Calculated properties

When C6NbTa5 (#164) is calculated with DFT (PBE), the electronic DOS in a window of about ±0.4 eV centered on the Fermi energy is 0.329 states/eV per atom.
When MgO2Zn (#8) (biaxial ε∥ = -1%, (100) plane) is calculated with PET-MAD-S 1.6 (machine-learned potential), the strain energy per atom is 1.585 meV/atom and the average in-plane normal stress (+ tensile, − compressive) is -2.151 GPa.
When N2NbZr (#187) (+1% (0001) biaxial strain, out-of-plane dimension fixed) is calculated with MACE-MPA-0 (machine-learned potential), the lowest zone-centre optic mode frequency (negative when imaginary) is 158.5 cm⁻¹.
We ran DFT (PBEsol) on HfN4SiZr2 (#25) and found that its cell volume per atom is 10.9 A^3/atom.
We ran DFT (r2SCAN) on NiPtSi2 (#99) (uniaxial strain ε = +2% along [100]) and found that its cell volume per atom is 13.1 A^3/atom.
We ran MACE-MPA-0+D3(BJ) (machine-learned potential) on AsNbO4 (#2) (remark: without LO-TO splitting) and found that its highest-frequency Γ mode without LO–TO splitting is 847 cm⁻¹.
When BaNb2O6Pb (#225) is calculated with MACE-MPA-0 (machine-learned potential), the cell volume per atom is 14.2 A^3/atom.
We ran DFT (PBE) on rocksalt BrTl (#225) and found that its computed Eg is 2.29 eV. Measurements on BrTl (CsCl type, Pm-3m) find a band gap of 2.68 eV.
We ran optB88-vdW on CHfNTi (#123) and found that its lowest zone-centre optic mode frequency (negative when imaginary) is 216.6 cm⁻¹.
We ran DFT (PBE) on Li2Se4SnZn (#82) and found that its CBM effective mass is 0.25 m_0.
When GaInO3 (#155) is calculated with SevenNet-0 (machine-learned potential), the E_f is -1.68 eV per atom.
When AlGa2N3 (#186) is calculated with PBE0@PBE, the computed min. direct gap is 4.511 eV. In experiments on AlGa2N3 (alloy, P63mc), the band gap is 4.09 eV (film, photoluminescence peak).
When Co3Fe2Ni3 (#115) (biaxial ε∥ = -2%, (001) plane) is calculated with DFT (PBE), the cell volume per atom is 10.9 A^3/atom.
When S2W (#14) (uniaxial strain ε = -1% along [001]) is calculated with DFT (PBEsol), the electronic DOS in a window of about ±0.4 eV centered on the Fermi energy is 0.251 states/eV per atom, the strain energy per atom is 0.925 meV/atom and the tension-positive uniaxial stress is -1.766 GPa.
When SSeZn2 (#186) (biaxial ε∥ = +1%, (0001) plane) is calculated with HSE06@PBE, the computed Eg is 2.35 eV.
We ran PW91 on CdMnTe2 (#65) (biaxial ε∥ = +2%, (100) plane) and found that its net magnetic moment μ is 0.00 μ_B/atom.
We ran PET-OMAD-S (machine-learned potential) on α′-Ag3In (Pm-3m) (-0.8% biaxial strain in the (111) plane) (remark: without LO-TO splitting) and found that its highest-frequency Γ mode without LO–TO splitting is 161 cm⁻¹.
When perovskite KNiF3 (Pm-3m) (+1.6% biaxial strain in the (001) plane, other dimensions held) is calculated with DFT (PBEsol) (remark: doubtful), the strain energy per atom is 3.119 meV/atom and the average in-plane normal stress (+ tensile, − compressive) is 3.196 GPa.
When Se4VW (#187) is calculated with rev-vdW-DF2, the net magnetic moment μ is 0.14 μ_B/atom.
We ran DFT (PBEsol) on AlBSb2 (#160) (biaxial ε∥ = +2.25%, (0001) plane) and found that its electronic DOS in a window of about ±0.2 eV centered on the Fermi energy is 0.044 states/eV per atom, its strain energy per atom is 9.386 meV/atom and its average in-plane normal stress (+ tensile, − compressive) is 2.807 GPa.
When AuC6 (#191) (under 12 GPa) is calculated with DFT (PBEsol), the (V − V0)/V0 is -16.50 %.
When HfNbC2 (P4/mmm) (-1.6% biaxial strain in the (100) plane) is calculated with PET-MAD-S 1.6 (machine-learned potential), the cell volume per atom is 11.5 A^3/atom.
When AlAsGaN (#156) (uniaxial [0001] strain of +1.5%, laterally clamped) is calculated with PET-OMat-S (machine-learned potential), the strain energy per atom is 1.997 meV/atom and the tension-positive uniaxial stress is 2.565 GPa.
We ran DFT (PBE) on Ge3Ni4Si (#6) and found that its cell volume per atom is 13.5 A^3/atom.